HfVS4 (P-6m2) (+1.6% biaxial strain in the (0001) plane, other dimensions held) was studied in DFT-LDA, where its density of states N(E) averaged over approximately E_F ± 0.2 eV equals 0.434 states/eV per atom, its spin polarization near E_F equals -51.87 % and its maximum spin magnetic moment on a single atom equals 0.651 μB. Within vdW-DF-C09, monoclinic ZrTiPd2Si4 (Pm) (-1% biaxial strain in the (100) plane) is found to have a density of states N(E) averaged over approximately E_F ± 0.2 eV of 0.310 states/eV per atom. Within GGA-PBEsol, AgCu3O2 (R-3m) (at 8 GPa) is found to have a V/N of 12.8 A^3/atom. orthorhombic Re2MoO9 (Cmmm) was studied in GGA-PBEsol, where its V/N equals 14.7 A^3/atom. Within r2SCAN meta-GGA, tetragonal ordered Zn0.5Cd0.5O (P4/mmm) (+1.2% biaxial strain in the (100) plane) is found to have a c-axis length of 4.569 angstrom, a ρ of 7.436 g cm⁻³, a nearest-neighbor distance averaged over all atoms of 2.265 angstrom, a distance from cadmium to the closest atom in its first coordination shell of 2.265 angstrom, a largest Cd–ligand distance in the first coordination shell of 2.285 angstrom and an ε_⊥ (normal to the (100) plane) of -1.145 %. tetragonal Sr2TiN2Br2 (I4/mmm) (at 15 GPa) was studied in PBE+rVV10L, where its V/N equals 16.8 A^3/atom. Within mBJ, tetragonal PbAl2TiO6 (P4/mmm) (at 5 GPa) is found to have a calculated band-gap energy of 0.85 eV. AgCu2Au (P3m1) was studied in MACE-MPA-0 (machine-learned potential), where its compression modulus equals 114 GPa. trigonal YScGa2O6 (P-3m1) was studied in GGA-PBEsol, where its E_form equals -2.80 eV atom⁻¹. Within DFT-LDA, trigonal ScInTe3 (P3m1) (remark: doubtful: the gap is so narrow that the bands may be inverted) is found to have a m_h* (harmonic average over directions) of 0.603 m₀. FeCoB2 (P21/m) was studied in revTPSS, where its calculated band-gap energy equals 0.00 eV. Within rigid-ion Morse (force field), NiO (R-3m) (+3% biaxial strain in the (11-20) plane) is found to have a V/N of 9.6 A^3/atom. In experiments on unstrained NiO (Fm-3m), the volume is 9.11 Å³/atom (diffraction). Within GGA-PBEsol, Pt2ZnAg (P4/mmm) (-2% biaxial strain in the (001) plane) is found to have an ε_⊥ (normal to the (001) plane) of 2.859 %. Within GGA-PBEsol, rhombohedral HfZr2Ti2N5 (R3m) (+2.4% biaxial strain in the (0001) plane) is found to have a V/N of 11.0 A^3/atom. rhombohedral LiFe6Ge3Si (R3m) (-3.6% uniaxial strain along [0001]) was studied in revTPSS (remark: doubtful: it includes the strain energy of another functional's geometry), where its E_strain equals 5.481 meV atom⁻¹. Within GGA-PBE, GeSiN2O (Cm) (-2.25% biaxial strain in the (001) plane) is found to have a largest O–ligand distance in the first coordination shell of 1.769 angstrom and an ε_⊥ (normal to the (001) plane) of 0.507 %.